formula & space group & system & method & calculated electronic band gap [eV] & measured \\
\hline
Rb4Au2O & C2/m & (010) surface, 4.3 Å film & HSE06 & 2.11 & - \\
Nb$_{5}$Ta$_{8}$ & #2 & - & HSE06 & 0.00 & - \\
ZnSe & #21 & - & HSE06 & 1.71 & ZnSe (F-43m): band gap = 2.69 eV (direct) \\
(100) NiMnSrAs$_{2}$ surface & #119 & 8.0 Å thick film & r2SCAN & 0.00 & - \\
YHBrI & #186 & 2D form, 1-layer & HISS & 4.79 & - \\
Ir$_{2}$W$_{3}$NbTa$_{4}$ & #38 & - & HSE06 & 0.00 & - \\
Zr$_{2}$PbBaO$_{6}$ & #146 & - & PBEsol & 2.98 & - \\
Co$_{2}$MoTi$_{3}$SiGe$_{2}$ & #6 & - & PBEsol & 0.00 & - \\
Co4Pt3Ni & Immm & (010) surface, 5.6 Å film & PBEsol & 0.00 & - \\
MoTaHf$_{2}$Si$_{2}$ & #26 & - & HISS & 0.00 & - \\
monoclinic Cu$_{2}$SiS$_{3}$ & - & - & HSE06 & 2.48 & band gap = 2.56 eV (powder) \\
(001) Nb$_{2}$Ta surface & #139 & 14.8 Å thick film & HISS+SOC & 0.00 & - \\